Simulation summary

WTiO4 (Cmmm), uniaxial [001] strain of +1% by PBE → V/N 11.0 Å³ per atom
Zn4Te3S (Cm), uniaxial [010] strain of +1% by Stillinger-Weber (force field) → V/N 26.2 Å³ per atom
Hg2SSe (R-3m) by PBEsol → V/N 21.6 Å³ per atom
SnGeBi4Te8 (C2/m) by LDA → V/N 31.7 Å³ per atom
Ge5Si9 (R3m) by PBEsol → V/N 20.9 Å³ per atom
Sn5S2SeTe2 (I4mm), P = 4.5 GPa by PBE → V/N 26.8 Å³ per atom
V4CN3 (Pm-3m), at 7.5 GPa by r²SCAN → V/N 8.5 Å³ per atom
TaSiC2 (P3m1) by PBEsol → V/N 12.1 Å³ per atom
YScTa2O8 (P2) by PBEsol → V/N 12.1 Å³ per atom
SrTi2GeO6 (P4/mmm) by PBEsol → V/N 11.5 Å³ per atom
chalcopyrite ZnGeAs2 (I-42d), -1% uniaxial strain along [001] by PBE+D3(BJ) → V/N 22.5 Å³ per atom; vs experiment: unstrained ZnGeAs2 (I-42d): volume = 22.40 Å³/atom (diffraction)
orthorhombic palladium monogermanide, (010) biaxial strain, ε = -1% by PET-MAD-S 1.6 (machine-learned potential) → V/N 16.1 Å³ per atom; vs experiment: unstrained PdGe (Pnma): volume = 15.75 Å³/atom (diffraction)
SnGeSi2O8 (Cmmm), at 5 GPa by rigid-ion Morse (force field) → V/N 9.3 Å³ per atom
MgAl (R-3m), uniaxial [1-100] strain of +1.5% by PBE → V/N 19.9 Å³ per atom
zincblende gallium mononitride (F-43m), uniaxial [001] strain of +1.6% by LDA → V/N 11.3 Å³ per atom; vs experiment: unstrained GaN (P63mc): volume = 11.52 Å³/atom (diffraction)
In2GaAlAs4 (P3m1) by PBEsol → V/N 26.1 Å³ per atom
VNbSi4 (C2/m) by SevenNet-0 (machine-learned potential) → V/N 13.9 Å³ per atom
HfTaMoSi6 (P2), +1.2% biaxial strain in the (100) plane by PBEsol → V/N 14.7 Å³ per atom
CdMnTe2 (Cm) by PBEsol → V/N 31.7 Å³ per atom
LiCaP (P-62m) by PET-OMAD-S+D3(BJ) (machine-learned potential) → V/N 17.8 Å³ per atom
In2GaTe2Se (Immm), -3% uniaxial strain along [010] by PET-MAD-S 1.6 (machine-learned potential) → V/N 26.6 Å³ per atom
antiperovskite Mn3GaC (Pm-3m), no spin by PBEsol → V/N 10.6 Å³ per atom; vs experiment: Mn3GaC (Pm-3m): volume = 11.83 Å³/atom (diffraction)
GaAlP2 (P3m1) by revPBE → V/N 21.5 Å³ per atom
MgCoO2 (Pmmm), (100) biaxial strain, ε = +1% by LDA → V/N 8.9 Å³ per atom
beta-tritin tetranitride (P6_3/m) by PBE → V/N 17.2 Å³ per atom
NbMoO4 (Cmmm), P = 2 GPa by RPBE → V/N 11.7 Å³ per atom
GeSi8C3 (Cm), uniaxial [001] strain of -1% by GFN1-xTB (tight binding) → V/N 17.1 Å³ per atom
SrPbTi2O6 (Pmm2) by MACE-MPA-0 (machine-learned potential) → V/N 14.1 Å³ per atom
alpha-calcium digermanide by r²SCAN → V/N 23.5 Å³ per atom
WMoS4 (P-6m2) by r2SCAN+rVV10 → V/N 18.1 Å³ per atom
lead monoselenide (Cmcm), uniaxial [100] strain of +1.2% by GFN1-xTB (tight binding) (remark: doubtful: it relaxed to a cell whose proportions differ from the given one's by over 8%) → V/N 26.0 Å³ per atom; vs experiment: unstrained PbSe (Fm-3m): volume = 28.45 Å³/atom (120 K, diffraction)
InScN2 (Pna2_1) by PET-MAD-S 1.6 (machine-learned potential) → V/N 15.0 Å³ per atom